First-principles data

With QSGW with the vertex, we obtain for ZrSeS (space group P3m1) (on the r2SCAN+rVV10 structure) a calculated least direct gap of 2.25 eV. Experimentally, CoSi (P213) has a bulk modulus of 207 GPa. Calculations on FeSi-type CoSi with revPBE yield a bulk modulus of 211 GPa.